| Formula | Symmetry | Case | experiment | Theory | Atomic volume [Å³/atom] |
|---|---|---|---|---|---|
| hafnium(IV) silicate (HfSiO4) | I-4m2, #119 | -1.5% biaxial strain in the (001) plane | unstrained HfSiO4 (I41/amd): volume 10.73 Å³/atom (diffraction) | RPBE | 11.6 |
| SnSi4Ge5 | Cm | - | - | GFN1-xTB (tight binding) | 23.9 |
| TiW2NbSi4 | Pmm2, #25 | -1% uniaxial strain along [010] | - | PET-OMat-S (machine-learned potential) | 15.2 |
| BaSrTi2O6 | P4/mmm | P4/mmm order with 67% unlike pairs | - | DFT-PBEsol | 12.2 |